Computed values

Ba2CaO7V2 (Cmc2_1, No. 36); PBE+U; maximum local spin moment: 0.980 Bohr magnetons
manganese(III) oxide (Mn2O3) (R-3, No. 148), (0001) plane strained biaxially by -3%; PBEsol+SOC; maximum local spin moment: 4.573 Bohr magnetons; max. abs. orbital moment on a single atom: 0.012 Bohr magnetons; vs measured: unstrained Mn2O3 (Pbca): ordered moment 3.1 μB (for Mn, 2 K, neutron powder diffraction)
BaF6Mn2 (P-31m, No. 162); DFT-PBEsol; maximum local spin moment: 4.549 Bohr magnetons
BaFe4O7 (P6_3/m, No. 176); DFT-r2SCAN (remark: not the ground state); maximum local spin moment: 4.107 Bohr magnetons
Ba2CeO6Pu (Fm-3m, No. 225); DFT-PBEsol; maximum local spin moment: 3.355 Bohr magnetons
Nb3S4Se4Ti (P3m1, No. 156); HISS; maximum local spin moment: 0.654 Bohr magnetons
BaCaCo2O8 (C2); DFT-r2SCAN; maximum local spin moment: 0.770 Bohr magnetons
CrGeO3 (Pmma, No. 51), FM state; DFT-HSE06; maximum local spin moment: 3.292 Bohr magnetons
cadmium chromium selenide spinel; DFT-PBEsol; maximum local spin moment: 2.950 Bohr magnetons
Cs2I6NaV (P-3m1, No. 164); r2SCAN+SOC; maximum local spin moment: 2.069 Bohr magnetons; max. abs. orbital moment on a single atom: 0.039 Bohr magnetons
AgF6Rb2Ru (Fm-3m, No. 225); DFT-HSE06; maximum local spin moment: 0.868 Bohr magnetons
copper(II) hexafluorosilicate (CuSiF6) (P-31c, No. 163), using the CuGeF6 cell parameters; DFT-PBEsol; maximum local spin moment: 0.785 Bohr magnetons
AlO3Ti (Pnma, No. 62), (001) plane strained biaxially by +4.5%; DFT-HSE06; maximum local spin moment: 0.913 Bohr magnetons
PuIn3 (P4/mmm), +2.4% biaxial strain in the (001) plane, other dimensions held; DFT-PBEsol (remark: not the ground state; doubtful: the result may have an error that comes from the set-up or the analysis); maximum local spin moment: 5.182 Bohr magnetons
MnS6F2 (C2/m), -2.4% biaxial strain in the (010) plane; rev-vdW-DF2; maximum local spin moment: 4.437 Bohr magnetons; strain energy per atom: 6.552 meV/atom; direction-averaged in-plane stress σ_ip (positive for tension): -2.241 GPa
BaK2MnO8V2 (P-3m1, No. 164), (11-20) plane strained biaxially by -1%; DFT-PBEsol; maximum local spin moment: 3.914 Bohr magnetons; strain energy per atom: 1.577 meV/atom; direction-averaged in-plane stress σ_ip (positive for tension): -1.508 GPa
Ba2MnN3 (P-1, No. 2); WC; maximum local spin moment: 0.457 Bohr magnetons
C10H12Br2CuN4O2 (P-1, No. 2), under 4 GPa pressure; optB86b-vdW; maximum local spin moment: 0.000 Bohr magnetons
HoY2O4I (P4/mmm), on the lattice of HoBi2O4I; DFT-HSE06; maximum local spin moment: 3.933 Bohr magnetons
CsH6MnNa (F-43m, No. 216); WC; maximum local spin moment: 2.973 Bohr magnetons; magnetocrystalline anisotropy energy (MAE, easy axis positive): 0.000 meV/atom; volumetric magnetocrystalline anisotropy K_mc (positive for easy axis, negative for easy plane): 0.000 MJ/m³; orbital moment of the most magnetic element: 0.003 Bohr magnetons
Ti3VO8 (Immm), +1.5% biaxial strain in the (100) plane; DFT-r2SCAN; maximum local spin moment: 0.968 Bohr magnetons; strain energy per atom: 5.142 meV/atom; direction-averaged in-plane stress σ_ip (positive for tension): 5.458 GPa
As2LiO6Os (R3, No. 146); DFT-PBEsol; maximum local spin moment: 1.940 Bohr magnetons
Au2InTi3 (P4/mmm, No. 123), under 4 GPa pressure; DFT-PBEsol (remark: doubtful); maximum local spin moment: 0.000 Bohr magnetons
F6NiPd (R-3, No. 148), +−+− spin arrangement; DFT-PBEsol; maximum local spin moment: 1.515 Bohr magnetons; energy relative to the FM-initialized state: 3.503 meV per Ni atom
uranium nitride chloride (UNCl) (P4/nmm, No. 129), +2% [001] uniaxial strain; DFT-PBEsol; maximum local spin moment: 1.545 Bohr magnetons; strain energy per atom: 0.535 meV/atom; uniaxial tensile stress (negative in compression): 0.608 GPa
UO2Br (Cmcm), +1.6% uniaxial strain along [100]; B3PW91; maximum local spin moment: 1.075 Bohr magnetons
Br6K2NaU (Fm-3m, No. 225); DFT-PBEsol; maximum local spin moment: 2.685 Bohr magnetons
MnSnTe4Tl2 (I-42m, No. 121); Hartree-Fock; maximum local spin moment: 4.743 Bohr magnetons
Sn2VTe4 (P-1); DFT-r2SCAN; maximum local spin moment: 2.628 Bohr magnetons
BaNiO2 (P3_121, No. 152), ferromagnetic alignment; mBEEF; maximum local spin moment: 1.594 Bohr magnetons
O2Rb5RhTe (P4/mmm, No. 123), using the Rb5RhSeO2 cell parameters; DFT-HSE06; maximum local spin moment: 1.456 Bohr magnetons
nickel indium sulfide (NiIn2S4) (I-4, No. 82); HSE12; maximum local spin moment: 1.549 Bohr magnetons